Computed values

According to HSE, the Cu_{Ag}[0] defect (site 1 of 3) in monoclinic Cu2Ag in Cm, No. 8 (calculated in a cell of 36 atoms) has a density of states within about 0.4 eV of the Fermi energy of 0.236 states/eV per atom.
At the GGA-PBEsol level, the V_{Au}[0] defect in tetragonal Au4Pt5 in I4/mmm, No. 139 (calculated in a cell of 27 atoms) shows a density of states within about 0.4 eV of the Fermi energy of 1.058 states/eV per atom.
At the SCAN level, Ta2Nb2Cr3 in P3m1 shows a density of states within about 0.4 eV of the Fermi energy of 0.877 states/eV per atom.
According to GGA-PBEsol, the Si_{Bi} defect in trigonal Bi2ZnZr3Hf3 in P31m, No. 157 (1 out of 12) has a density of states within about 0.4 eV of the Fermi energy of 0.648 states/eV per atom.
According to HSE12, the Y_{La} defect in orthorhombic CuPdLaCa in Amm2, No. 38 (1 out of 6) has a density of states within about 0.4 eV of the Fermi energy of 0.507 states/eV per atom.
According to v2-sregTM, MgCu2SbS4 in I-42m has a density of states within about 0.4 eV of the Fermi energy of 0.322 states/eV per atom.
At the mBEEF level, the Ge_{Pt} defect in rhombohedral PtTe in R-3m, No. 166 (1 out of 14) shows a density of states within about 0.4 eV of the Fermi energy of 0.454 states/eV per atom.
At the GGA-PBEsol level, Sb substituting for As (site 3 of 3) in La2Cu3AuAs4 in C222 (1 in 12) shows a density of states within about 0.4 eV of the Fermi energy of 0.246 states/eV per atom.
According to GGA-PBEsol, the Cu_{Ni} defect (site 1 of 4) in monoclinic Ni8Sc3Mg in Cm, No. 8 (1 out of 24) has a density of states within about 0.4 eV of the Fermi energy of 0.815 states/eV per atom.
At the GGA-PBEsol level, a neutral Rh vacancy in V2RhC in P63/mmc (32-atom cell) shows a density of states within about 0.4 eV of the Fermi energy of 0.780 states/eV per atom.
According to HSE, the Ga_{Bi} defect in tetragonal BiY2O2 in I4/mmm, No. 139 (1 out of 5) has a density of states within about 0.4 eV of the Fermi energy of 0.152 states/eV per atom.
According to r²SCAN+D3(BJ), the S_{Mo}[0] defect (site 2 of 3) in monoclinic Mo3TiS5Se3 in Cm, No. 8 (calculated in a cell of 24 atoms) has a density of states within about 0.4 eV of the Fermi energy of 0.361 states/eV per atom.
At the r²SCAN level, Ce substituting for La in CaLa2CoBi in P2/m (1 in 12) shows a density of states within about 0.4 eV of the Fermi energy of 0.612 states/eV per atom.
According to SOGGA11, the Hf_{V} defect in tetragonal W2VB2 in P4/mbm, No. 127 (1 out of 6) has a density of states within about 0.4 eV of the Fermi energy of 0.451 states/eV per atom.
According to r²SCAN, monoclinic HfTe3 in P21/m, No. 11 has a density of states within about 0.4 eV of the Fermi energy of 0.296 states/eV per atom.
According to WC, the Mn_{Fe} defect (next to 4 Co, 4 Fe and 4 Pd) in tetragonal NiPd2Co2Fe5 in P4/mmm, No. 123 (Mn doping level: 20%) has a density of states within about 0.4 eV of the Fermi energy of 0.896 states/eV per atom, a spin polarization around the Fermi energy of -45.26 %, a net spin magnetisation per cell of 19.49 Bohr magnetons and a largest local spin magnetic moment μ_spin of 3.307 Bohr magnetons.
According to r²SCAN, the V_{Cu}[0] defect in tetragonal CuPtTi2 in P4/mmm, No. 123 (calculated in a cell of 32 atoms) has a density of states within about 0.4 eV of the Fermi energy of 1.125 states/eV per atom.
According to r²SCAN, LuMn4Al8 in C2/m has a density of states within about 0.4 eV of the Fermi energy of 0.564 states/eV per atom.
At the r²SCAN level, monoclinic ReMo4S9Te in Cm, No. 8 shows a density of states within about 0.4 eV of the Fermi energy of 0.403 states/eV per atom, a spin polarization around the Fermi energy of 8.30 % and a largest local spin magnetic moment μ_spin of 0.420 Bohr magnetons.
According to r²SCAN+rVV10, the Sn_{Ge}[0] defect (site 6 of 6) in rhombohedral SnGe3 in R3m, No. 160 (calculated in a cell of 32 atoms) has a density of states within about 0.4 eV of the Fermi energy of 0.063 states/eV per atom.
According to GGA-PBEsol, a neutral Sr vacancy (12-fold site) in SrYO in P-1 (36-atom cell) has a density of states within about 0.4 eV of the Fermi energy of 0.798 states/eV per atom.
According to DFT-LDA, the Ge_{Ti} defect in cubic Ti2C (1 out of 32) has a density of states within about 0.4 eV of the Fermi energy of 0.559 states/eV per atom.
According to OFR2, trigonal Al8Zr3Y in P3m1, No. 156 has a density of states within about 0.4 eV of the Fermi energy of 0.411 states/eV per atom.
At the GGA-PBEsol level, orthorhombic Fe3CaO5 in Cmcm, No. 63 shows a density of states within about 0.4 eV of the Fermi energy of 0.637 states/eV per atom, a spin polarization around the Fermi energy of -72.33 % and a largest local spin magnetic moment μ_spin of 3.602 Bohr magnetons. In the lab, Fe3CaO5 (Cmcm) shows an ordered moment of 3.792 μB (for Fe, 5 K, neutron powder diffraction).